In3 P2 Sb1 [P3m1, #156] by DFT (LDA) (remark: doubtful: it includes the strain energy of another functional's geometry) => formation energy per atom -0.10 eV/atom
C2 Nb1 Ta1 [R-3m, #166], neutral niobium antisite on the tantalum site, 28-atom cell, from the pure elements by PW91 (remark: doubtful: it includes the strain energy of another functional's geometry) => formation energy 0.09 eV
Al1 F4 Li1(1 1 0) surface [P-43m, #215], 11.7 Å film by DFT-PBEsol => ionization energy 9.73 eV
Al1 Rh1, (110)-oriented film, about 8 Å thick, with Zr for the outermost Al by DFT-PBE => calculated electronic band gap 0.00 eV
Sb2 Se1 Te2 [R3m, #160], silicon-on-antimony substitution (next to 3 Se and 3 Te), 1 in 14 by PBE+D3(BJ) => a-axis length 4.161 Å, unit-cell parameter c 29.12 Å, average nearest-neighbor distance at the 6-coordinate dopant site 2.762 Å, atomic volume change ΔΩ/Ω0 -1.271 %
FeB-type ZrSi(0 0 1) surface, 5.3 Å film by DFT-PBEsol => surface energy γ 2.50 J/m²
rhombohedral Al4C3(10-11) surface [R-3m, #166], 11.5 Å film by DFT-PBE => surface energy γ 1.46 J/m²
monoclinic GaAlO3 [C2/m], (001) surface, 16.5 Å film by HSE06@PBE => calculated Eg (direct) 3.563 eV [observed: GaAlO3 (alloy, R-3c): band gap 6.45 eV (film, XPS energy-loss onset)]
Al1 In2 P2 Sb1 [Imm2, #44] by PET-OMat-S (machine-learned potential) (remark: without LO-TO splitting) => highest Γ-point phonon frequency 355 cm⁻¹
Ge1 Si5 [P3m1, #156] by revTPSS => calculated electronic band gap 0.53 eV
Al1 Hf4 N3 [P63/mmc, #194], neutral missing nitrogen atom (site 2 of 2), 48-atom cell by DFT-PBE => DOS near EF (about ±0.4 eV) 0.280 states/eV per atom
C1 N1 Zr2 [P4/mmm, #123], oxygen-on-nitrogen substitution, 1 in 8 by DFT-PBE => DOS near EF (about ±0.4 eV) 0.261 states/eV per atom
tetragonal TlInTe2 by PET-MAD-S 1.6 (machine-learned potential) => volume per atom 34.1 Å³ per atom [observed: volume 32.38 Å³/atom (diffraction)]
Cd4 S1 Se1 Te2 [R3m, #160], neutral missing cadmium atom (next to 1 S and 3 Se), 32-atom cell, from the pure elements by DFT-PBE (remark: doubtful: it includes the strain energy of another functional's geometry) => formation energy 2.65 eV
Pt2Ga3 [P-3m1], (0001) surface, 10.4 Å film by DFT-PBE => work function φ 4.21 eV
Mo2 W1(1 0 0) surface [Fmmm, #69], 7.8 Å film by r2SCAN+rVV10 => work function φ 4.22 eV
cuprite (Cu2O), nitrogen-on-oxygen substitution, 1 in 8 by DFT-PBE => calculated width of the largest electronic gap close to EF 0.509 eV, calculated gap between the highest occupied and lowest unoccupied levels 0.000 eV [observed: undoped Cu2O (Pn-3m): band gap 2.17 eV (300 K, direct)]
WMoS2Se2 [Cm], Sb substituting for S (next to 1 Mo and 2 W), 1 in 12 by PBE+D3(BJ) => calculated width of the largest electronic gap close to EF 0.630 eV, calculated gap between the highest occupied and lowest unoccupied levels 0.000 eV [observed: WMoS2Se2 (alloy, P63/mmc): optical gap 1.74 eV (nanostructure, UV-Vis absorbance)]
Al3 Ga1, (100)-oriented film, about 13 Å thick ({211} on the underlying cubic axes) by vdW-DF-cx => work function φ 4.29 eV
Ge4 Si1 Sn3 [P-43m, #215], gallium-on-tin substitution, 1 in 12 by DFT-r2SCAN (remark: doubtful) => DOS near EF (about ±0.4 eV) 0.118 states/eV per atom
Ru2P [Pnma], (010) surface, 3.8 Å film by DFT-PBEsol => surface energy γ 2.43 J/m²
Ga3Al3As5Sb [P3m1] by RPBE+D3 (remark: doubtful: it includes the strain energy of another functional's geometry) => formation energy per atom -0.35 eV/atom
Ag1 Al1 F6 K1 Rb1 [F-43m, #216] by DFT-PBEsol => volume per atom 14.9 Å³ per atom
Co4 Mo1 Nb1 [F-43m, #216], tantalum-on-niobium substitution, 1 in 4 by DFT-PBE => DOS near EF (about ±0.4 eV) 1.645 states/eV per atom
PtPdGeSi [Pm] by DFT-PBE (remark: doubtful: it includes the strain energy of another functional's geometry) => formation energy per atom -0.53 eV/atom
B2 IrGa by DFT-PBE => formation energy per atom -0.37 eV/atom [observed: formation enthalpy -0.449 eV per atom (give or take 0.019, by direct synthesis calorimetry)]
rutile-type SiO2(1 0 0) surface, 6.3 Å film by DFT-PBEsol => surface energy γ 1.29 J/m² [observed: SiO2 (amorphous): mean surface energy 0.26 J/m² (siloxane (Si-O-Si) surface)]
tetragonal SiS2 by revTPSS => calculated width of the largest electronic gap close to EF 3.397 eV, calculated gap between the highest occupied and lowest unoccupied levels 3.397 eV
As1 Ge1 Se1, neutral missing germanium atom (site 2 of 2) in a sheet, 24-atom cell by DFT-PBEsol => electron affinity (EA) 4.43 eV
Al1 Ga1 P2 [I-42d, #122], neutral phosphorus antisite on the gallium site, 32-atom cell by PBE+D3(BJ) (remark: doubtful) => total magnetization of the cell 0.131 μB, maximum spin magnetic moment on a single atom 0.019 μB
1T-PdSe2 by DFT-PBEsol => DOS near EF (about ±0.4 eV) 0.391 states/eV per atom
Cd2 Se3 Te3 Zn4 [P3m1, #156] by DFT-PBEsol => incompressibility 52 GPa